{"formula": "LiSrBi", "sg": "P4/nmm", "xc": "MS0", "volume [Å^3/atom]": 29.2}
{"formula": "Ag2PbBr4", "sg": "C2/m", "case": "(010) surface, 11.2 Å film", "xc": "LDA", "calculated minimum vertical band gap [eV]": 1.917}
{"formula": "TaCrN (10-10)", "sg": "P31m", "case": "4.4 Å thick", "xc": "PBEsol", "E_vac − E_F [eV]": 3.89}
{"formula": "Ba3InSe4Cl", "sg": "I4/mcm", "xc": "HSE06", "calculated widest gap in the density of states around E_F [eV]": 3.321, "calculated ε(lowest unoccupied) − ε(highest occupied) [eV]": 3.321}
{"formula": "MgTaRuCo", "sg": "F-43m", "case": "Ni_{Co} center, 1 out of 8", "xc": "PBEsol", "energy of substitution [eV]": 0.10}
{"formula": "ilmenite-type MgTiO3", "case": "Ru_{Ti} center, 1 out of 14", "xc": "r2SCAN0", "calculated ε(lowest unoccupied) − ε(highest occupied) [eV]": 3.370, "net spin magnetic moment per cell [μ_B]": 2, "largest atomic spin magnetic moment [μ_B]": 1.380}
{"formula": "AgHg2GaSe3S", "sg": "Cm", "xc": "r²SCAN", "density ρ [g/cm³]": 6.695, "mean nearest-neighbour distance [Å]": 2.448, "unit cell dimension a [Å]": 8.527, "lattice constant b [Å]": 8.525, "unit cell dimension c [Å]": 7.145, "β angle of the conventional unit cell [°]": 125.9}
{"formula": "K2NiF4-type Ca2SiO4", "case": "Au_{Ca} center, 1 out of 10", "xc": "r2SCAN+rVV10", "remark": "doubtful: it includes the strain energy of another functional's geometry", "energy of substitution [eV]": 8.96}
{"formula": "FeCoGaSi", "sg": "F-43m", "case": "neutral Ga vacancy, 32-atom cell, from the pure elements", "xc": "r²SCAN", "defect formation enthalpy ΔH_f [eV]": 0.38}
{"formula": "Hf4Si3Ge", "sg": "Pm-3m", "xc": "RPA@r2SCAN", "formation energy per atom [eV/atom]": -0.50}
{"formula": "Pd2Co2Ni2SiGe2", "sg": "Pm", "xc": "SevenNet-0 (machine-learned potential)", "formation energy per atom [eV/atom]": -0.42}
{"formula": "Ba2PdPH (010)", "sg": "P2_1/m", "case": "8.8 Å thick", "xc": "MS2", "remark": "doubtful: it includes the strain energy of another functional's geometry", "surface energy [J/m2]": 0.54}
{"formula": "rutile VO2 (110)", "sg": "P4_2/mnm", "case": "6.4 Å thick", "xc": "PBEsol+DMFT", "largest long-lived d-shell local moment in the paramagnetic state [μ_B]": 0.728, "largest instantaneous d-shell moment m_inst [μ_B]": 1.623, "quasiparticle mass enhancement factor m*/m_b": 2.430}
{"formula": "MgZn3S2Te2", "sg": "Pm", "xc": "rev-vdW-DF2", "calculated widest gap in the density of states around E_F [eV]": 0.596, "calculated ε(lowest unoccupied) − ε(highest occupied) [eV]": 0.596}
{"formula": "chalcopyrite AgAlTe2", "case": "B_{Al} center, 1 out of 8", "xc": "evGW@r2SCAN", "calculated widest gap in the density of states around E_F [eV]": 2.101, "calculated ε(lowest unoccupied) − ε(highest occupied) [eV]": 2.101, "observed": "undoped AgAlTe2 (I-42d): band gap = 2.27 eV (300 K, room-temperature measurement quoted from Tell et al.)"}
{"formula": "NbVRu2", "sg": "P4/mmm", "case": "Ru_{V}× center, 32-atom host supercell", "xc": "HSE06", "D(E) averaged from about 0.4 eV below to about 0.4 eV above E_F [states/eV per atom]": 0.693}